First-principles data

When monoclinic La4 N2 Te3 [C2/c, no. 15] is calculated with PET-OMAD-S (machine-learned potential) (remark: without LO-TO splitting), the highest Γ-point phonon frequency is 447 cm-1.
When tetragonal Hg1 Ti2 [I4/mmm, no. 139] is calculated with HSE (remark: without LO-TO splitting), the highest Γ-point phonon frequency is 280 cm-1.
We ran PET-OMAD-S (machine-learned potential) on trigonal Mg3 S5 Se1 Zn3 [P3m1, no. 156] (remark: without LO-TO splitting) and found that its highest Γ-point phonon frequency is 402 cm-1.
When monoclinic K2 Pb2 Se4 Sr1 [C2/m, no. 12] is calculated with HSE (remark: without LO-TO splitting), the highest Γ-point phonon frequency is 180 cm-1.
We ran GGA-PBEsol on tetragonal As2 Pd2 Sr1 [I4/mmm, no. 139] (on the lattice of SrCo2As2) (remark: without LO-TO splitting) and found that its highest Γ-point phonon frequency is 222 cm-1.
When trigonal Ba1 O6 Os2 [P-31m, no. 162] is calculated with r²SCAN (remark: without LO-TO splitting), the highest Γ-point phonon frequency is 670 cm-1.
When C40 CrSi2 [P6_222, no. 180] (-3% biaxial strain in the (0001) plane) is calculated with LDA (remark: without LO-TO splitting), the highest Γ-point phonon frequency is 517 cm-1. Experiment gives unstrained CrSi2 (P6422) a highest zone-centre phonon of 456 cm⁻¹ (single crystal, 295 K, circularly polarised Raman).
We ran PET-MAD-S 1.6 (machine-learned potential) on SrPbP [P4/nmm] (at 4.5 GPa) (remark: without LO-TO splitting) and found that its highest Γ-point phonon frequency is 347 cm-1.
When tetragonal Al4 N1 P3 [P-4m2, no. 115] is calculated with GGA-PBEsol (remark: without LO-TO splitting), the highest Γ-point phonon frequency is 529 cm-1.
When Ti2CCl2 [P-3m1] is calculated with r²SCAN+D3(BJ) (remark: without LO-TO splitting), the highest Γ-point phonon frequency is 616 cm-1.
We ran GGA-PBEsol on monoclinic Mo1 Nb1 W4 [C2/m, no. 12] (+3% uniaxial strain along [010]) (remark: without LO-TO splitting) and found that its highest Γ-point phonon frequency is 270 cm-1.
When trigonal Pb3 S2 Se4 Sn3 [P-3m1, no. 164] is calculated with r²SCAN (remark: without LO-TO splitting), the highest Γ-point phonon frequency is 228 cm-1.
We ran r²SCAN on alpha-PbO2-type SnO2 (+2.4% biaxial strain in the (001) plane) (remark: without LO-TO splitting) and found that its highest Γ-point phonon frequency is 709 cm-1. In the lab, unstrained SnO2 (rutile, P42/mnm) shows a highest zone-centre phonon of 776 cm⁻¹ (B2g Raman).
We ran r²SCAN+D4 on rhombohedral Bi1 Cl6 Cs1 Cu2 [R-3, no. 148] (remark: without LO-TO splitting) and found that its highest Γ-point phonon frequency is 273 cm-1.
We ran rVV10 on CO2 [C2/c] (remark: without LO-TO splitting) and found that its highest Γ-point phonon frequency is 2315 cm-1. Experimentally, CO2 (alpha-CO2 (cubic), Pa-3) has a highest zone-centre phonon of 2344 cm⁻¹ (film, 65 K, infrared transmission spectroscopy).
When monoclinic B1 Na1 O2 [C2/c, no. 15] is calculated with MACE-MPA-0+D3(BJ) (machine-learned potential) (remark: without LO-TO splitting), the highest Γ-point phonon frequency is 1096 cm-1.